## Cd2HgS2Se (No. 156), point defect In_Cd (next to 3 S and 1 Se), 25% In-doped
WC results
calculated gap between filled and empty levels: 0.000 eV

## Ta2AsP (Imm2)
DFT (PBE) results
lattice constant a: 3.379 Å
lattice constant b: 3.420 Å
lattice constant c: 11.60 Å

## GaAl2P2As (No. 156)
HSE06@PBE results
calculated smallest direct gap: 2.534 eV

## MoW (No. 65), (010) surface, film thickness 6.7 Å
PW91 results
remark: doubtful: it includes the strain energy of another functional's geometry
surface energy: 3.01 J/m²

## PaSO (F-43m), (110) surface, 8.4 Å film
DFT (PBEsol) results
calculated band gap: 0.00 eV

## GaIn2P2As (No. 44), (100) surface, film thickness 8.2 Å
r²SCAN+D3(BJ) results
calculated smallest direct gap: 1.586 eV

## IrO2 (No. 136)
DFT (PBEsol) results
lattice constant a: 4.485 Å
lattice constant c: 3.165 Å
density: 11.70 g/cm³
mean distance to the nearest neighbour: 1.959 Å
shortest distance between two atoms: 1.959 Å
experiment: a = 4.49, c = 3.14 Å (rutile), density 11.7 g/cm³ (tetragonal, 298 K)

## Al2GaBNP3 (Amm2), Si substituting for N, 1 in 4
DFT (r2SCAN) results
remark: doubtful: it includes the strain energy of another functional's geometry
substitution energy: 3.41 eV

## Al5GaN6 (No. 156), point defect Al_Ga^×, vs. pure elements, 48 atoms/cell
WC results
remark: doubtful: it includes the strain energy of another functional's geometry
formation energy: -2.03 eV

## ZrRuSi2 (Pmc21), (010) surface, 7.1 Å film
PET-OMat-S (machine-learned potential) results
remark: doubtful: the cell isn't fully relaxed
surface energy: 2.07 J/m²

## TiHf3Si2C6 (No. 157)
AM05 results
mean electron effective mass: 0.35 electron masses

## InNaK2P2 (No. 15), point defect Mg_In, sublattice concentration 1/4
hybrid DFT (HSE06) results
calculated widest gap near the Fermi level: 1.595 eV
calculated gap between filled and empty levels: 0.000 eV
net spin moment of the cell: 1 μB
largest spin moment on one atom: 0.079 μB

## BiSbSe2Te (R3m), sheet, 3 layers
PBE+D3(BJ) results
calculated smallest direct gap: 0.485 eV
experiment: bulk BiSbSe2Te (alloy, R-3m): band gap 0.26 eV (5 K, onset of infrared transmittance)

## WNb3O8 (No. 21)
DFT-LDA results
density of states within about 0.4 eV of the Fermi level: 0.208 states/eV per atom

## Ni2B (No. 140), (100) surface, film thickness 7.4 Å
WC results
density of states within about 0.2 eV of the Fermi level: 0.695 states/eV per atom

## Al2AsP (No. 115), point defect Te_P, sublattice concentration 1/8
SevenNet-0+D3(BJ) (machine-learned potential) results
substitution energy: 0.61 eV

## SnTi3 (No. 221), point defect Ti_Sn^×, Sn-rich case, periodic cell with 32 atoms
DFT (PBEsol) results
formation energy: 1.57 eV

## AlAgO2 (No. 12)
r²SCAN+D4 results
calculated band gap: 1.44 eV
experiment: AlAgO2 (Pna21): optical gap 2.8 eV (give or take 0.1, at an unstated temperature, by diffuse reflectance, on a powder)

## AlGaAsSb (No. 160), point defect Ge_Al, sublattice concentration 1/7
DFT (r2SCAN) results
substitution energy: 1.78 eV

## NaCdSb (Pnma), neutral Na vacancy, 24-atom cell, from the pure elements
PET-OMat-S (machine-learned potential) results
formation energy: 1.16 eV

## HfTa2W3C6 (Pm)
DFT (PBEsol) results
formation energy: -0.33 eV per atom

## chalcopyrite AlCuSe2 (No. 122), (110) surface, film thickness 6.0 Å
r²SCAN+D3(BJ)-ATM results
electron affinity: 4.75 eV

## Bi2P2Te2S (No. 10)
DFT (PBEsol) results
remark: doubtful: the cell and its end members may not have kept one structure
energy of mixing from Bi2P2Te3 and Bi2P2S3 in the R-3m structure: 8.888 meV/atom

## Mo2Se3Te (No. 156), point defect As_Te, sublattice concentration 1/4
WC results
remark: doubtful
net spin moment of the cell: 0.030 μB
largest spin moment on one atom: 0.005 μB

## MoW2N3 (R32), C substituting for N, 1 in 12
DFT (r2SCAN) results
lattice constant a: 4.966 Å
lattice constant c: 8.571 Å
mean distance from the doped site to its 6 nearest neighbours: 2.170 Å
change in volume per atom: 0.172 %

## hexagonal WC (No. 187)
SevenNet-l3i5 (machine-learned potential) results
volume: 10.6 Å³ per atom
experiment: volume 10.38 Å³/atom (300 K, diffraction)

## AlAgAu (No. 160), (11-20) surface, film thickness 4.4 Å
DFT-LDA results
density of states within about 0.2 eV of the Fermi level: 0.511 states/eV per atom

## HfTa2Si6 (C222), (001) surface, 13.3 Å film
DFT (PBEsol) results
density of states within about 0.2 eV of the Fermi level: 0.503 states/eV per atom

## AuPt3 (No. 221), (111) surface, film thickness 11.6 Å
DFT (PBE) results
surface energy: 1.22 J/m²

## TiGe (No. 194)
DFT-LDA results
volume: 20.2 Å³ per atom

## Mo2SSe2Te (No. 11)
DFT-LDA results
remark: doubtful: it includes the strain energy of another functional's geometry
formation energy: -0.67 eV per atom

## LaSiGeTaO8 (No. 119), (100) surface, film thickness 10.4 Å
DFT (PBE) results
electron affinity: 4.22 eV